- low quartz (silicon(IV) oxide): r2SCAN calculated least direct gap 6.89 eV; vs observed: SiO2 (P42/mnm): optical gap 8.75 eV (single crystal, 290 K, optical absorption threshold)
- Os2VGa (space group Fm-3m): PBE density 14.97 g/cm³, cohesive energy 6.41 eV/atom, states at Fermi level 0.26 per eV per atom
- ScIrGe2 (space group Pnma): r2SCAN density 9.51 g/cm³, energy above competing phases 73 meV/atom, cohesive energy 5.43 eV/atom, states at Fermi level 0.18 per eV per atom
- NaMnS2 (space group I-42d): r2SCAN lead of parallel spins over the best other order -34 meV per magnetic atom
- PbSnO3 (space group R-3): r2SCAN+rVV10 formation energy -1.7 eV per atom
- silicon(II) sulfide (SiS) (space group Pnma): HSE06 calculated band gap 0.0 eV
- Zr2CuHg (space group Fm-3m): r2SCAN volume 20 Å³ per atom
- Li2Mg5Ni3O10 (space group P1): r2SCAN density 4.41 g/cm³, energy above competing phases 14 meV/atom, cohesive energy 4.92 eV/atom
- Tl3PaS4 (space group I-43m): r2SCAN+rVV10 formation energy -0.8 eV per atom
- Mn2ReN3 (space group P6_3/mmc): PBE formation energy -0.1 eV per atom
- P2ICl7 (space group Cm): r2SCAN+D4 volume 33 Å³ per atom
- Na2SrAsH (space group P4/mbm): HSE06 calculated band gap 1.1 eV